Gd3Sb5O12 (I-43m): theory against experiment

Volume: calculated: r²SCAN 16.13 Å³/atom | lab: 15.99 Å³/atom (diffraction); 16.80 Å³/atom (diffraction)